O6 Si2 Zr1 (C222), under 2 GPa by HSE06@PBE => calculated smallest direct gap 7.052 eV
hafnium(IV) silicate (HfSiO$_{4}$) (R$\bar{3}$m) by SevenNet-l3i5+D3(BJ) (machine-learned potential) => energy of formation -2.87 eV/atom; vs measured: HfSiO4 (I41/amd): formation enthalpy = -2050 kJ/mol (powder, 298 K, drop solution calorimetry)
Al2 Ni1 Pt1 (P4/mmm), +3.38% shear, axes [010] and [001] by PBEsol => calculated band gap 0.00 eV
CaHfO2F2 (R3m), -2.4% uniaxial strain along [11-20], other dimensions held by PET-OMAD-S (machine-learned potential) => energy relative to the unstrained cell 5.205 meV/atom, uniaxial stress, positive in tension -5.987 GPa
1T-HfSe2 (P-3m1), -2% biaxial strain in the (0001) plane by PET-MAD-S 1.6+D3(BJ) (machine-learned potential) => volume 24.2 Å³/atom
CdZn3O4 (Cm), on the lattice of MgZn3O4 by vdW-DF2 => calculated band gap 0.60 eV; vs measured: CdZn3O4 (alloy, P63mc): band gap = 2.46 eV (film, near-band-edge luminescence)
niobium monophosphide (NbP) (I4$_{1}$md) by PET-OMat-S (machine-learned potential) => shear modulus (Hill average) 107.6 GPa, Young's modulus (Hill average) 269.2 GPa, elastic constant C11 314.1 GPa, elastic constant C12 149.2 GPa, elastic constant C13 116.1 GPa, elastic constant C33 251.7 GPa; vs measured: C11 = 350 GPa (tetragonal non-centrosymmetric, single crystal, 77 K, ultrasound pulse-echo), C33 = 280 GPa (tetragonal, 1.8 K, ultrasound pulse-echo with density)
CdCl2-type anhydrous magnesium chloride, ε$_{biax}$ = +2.4% in the (0001) plane by PBE+D2 => lowest optical phonon at the zone centre (negative if imaginary) 146.9 cm⁻¹
tetragonal tungstia (P4/nmm) by PBE => bulk modulus 156 GPa; vs measured: WO3 (P21/c): bulk modulus = 27 GPa
Al1 In3 N4 (P$\bar{4}$3m) by LAK => mean electron mass 0.12 m_e
FeSi (Fm-3m) by PET-OMat-S (machine-learned potential) (remark: not the ground state) => volume 12.8 Å³/atom
Ca1 Os1 S3 (Pm$\bar{3}$m) by PBE => density 5.170 g/cm³, mean distance to the nearest neighbour 2.553 Å, lattice constant a 4.716 Å, shortest distance from Os to another atom 2.358 Å